First-principles data

Cl6CuNiRb2 in P-3m1, no. 164, (0001) biaxial strain, ε = -1% by r²SCAN -> atomic volume 24 Å^3/atom
GdHfN2 in R-3m by PET-OMat-S (machine-learned potential) -> atomic volume 13 Å^3/atom
O3SZn4 in I-42m, no. 121 by HSE -> atomic volume 14 Å^3/atom
Ga5RhU in P4/mmm, no. 123 by r²SCAN -> atomic volume 18 Å^3/atom
Ba2LuRuO6 in Fm-3m, started as Fm-3m by GGA-PBEsol -> atomic volume 14 Å^3/atom; vs expt.: volume 14.15 Å³/atom (diffraction)
cinnabar (mercuric sulfide) in P3221, no. 154 by DFT-LDA -> atomic volume 22 Å^3/atom; vs expt.: volume 23.55 Å³/atom (diffraction)
Cd2Sn2HgTe5 in P-1 by PET-OMAD-S (machine-learned potential) -> atomic volume 28 Å^3/atom
LiBaBi in P63/mmc by DFT-LDA -> atomic volume 31 Å^3/atom
copper peroxide (CuO2) in Cmcm, no. 63 by rev-vdW-DF2 -> atomic volume 9 Å^3/atom; vs expt.: CuO2 (Fmmm): volume 18.93 Å³/atom (diffraction)
Se8SnTa2Zr in P2/m, no. 10 by rev-vdW-DF2 -> atomic volume 24 Å^3/atom
CsRbNa2SeS in Pm by PET-MAD-S 1.6 (machine-learned potential) -> atomic volume 31 Å^3/atom
Ag3Cu4Sn3 in P3m1, no. 156, (0001) biaxial strain, ε = -3% by r²SCAN -> atomic volume 18 Å^3/atom
Bi2SSeTe in C2/m, no. 12 by PBEsol+D3(BJ) -> atomic volume 28 Å^3/atom
W2Zr3 in I4/mmm, no. 139, uniaxially strained by +0.8% along [001] by r²SCAN+SOC -> atomic volume 20 Å^3/atom
MgPd2Ti in Cmmm, no. 65 by PET-MAD-S 1.6 (machine-learned potential) -> atomic volume 16 Å^3/atom
BaCaAg2As2 in P-3m1, -0.75% uniaxial strain along [11-20] by HSE -> atomic volume 25 Å^3/atom
Al3CuIrLa3Ni in P-62m, no. 189 by GGA-PBEsol -> atomic volume 20 Å^3/atom
Co3Si in P63/mmc, no. 194, uniaxially strained by +1% along [0001] by BEEF-vdW -> atomic volume 11 Å^3/atom
AgCuGeTe4Zn in I-4, no. 82 by r²SCAN -> atomic volume 29 Å^3/atom
Si5Te6 in C2/m, no. 12 by r²SCAN -> atomic volume 25 Å^3/atom
AuCo4Cu5Hf6 in Amm2, no. 38, uniaxially strained by -0.8% along [001] by CHGNet 0.3.0 (machine-learned potential) -> atomic volume 16 Å^3/atom
germanium diarsenide (GeAs2) in Pa-3, no. 205 by vdW-DF-cx -> atomic volume 21 Å^3/atom
Ca2S2Se2Zr in I4/mmm, no. 139, under an applied pressure of 3 GPa by GGA-PBEsol -> atomic volume 24 Å^3/atom
CoFe4IrSi2 in P-4m2, no. 115 by GGA-PBEsol -> atomic volume 11 Å^3/atom
tetrachlorosilane (SiCl4) in I-43m, no. 217 by HSE06+D3 -> atomic volume 37 Å^3/atom
Nb7Ta in Immm, no. 71 by HSE -> atomic volume 18 Å^3/atom
Ba4Zr3TiO12 in P4/mmm, at 8 GPa by rigid-ion Morse (force field) -> atomic volume 14 Å^3/atom
AgGaU in P63/mmc, no. 194 by PBEsol+D3(BJ)-ATM -> atomic volume 18 Å^3/atom
anticotunnite magnesium silicide, under an applied pressure of 8 GPa by GGA-PBEsol -> atomic volume 17 Å^3/atom; vs expt.: Mg2Si (Fm-3m) at ambient pressure: volume 21.22 Å³/atom (diffraction)
F5O2Pd in P1, no. 1 by DFT-LDA -> atomic volume 11 Å^3/atom
Ba4Br10Pb in I4/m, no. 87 by AM05 -> atomic volume 36 Å^3/atom
hexagonal-diamond germanium in P63/mmc, no. 194 by PET-OMAD-S (machine-learned potential) -> atomic volume 23 Å^3/atom; vs expt.: Ge (Fd-3m): volume 22.63 Å³/atom (diffraction)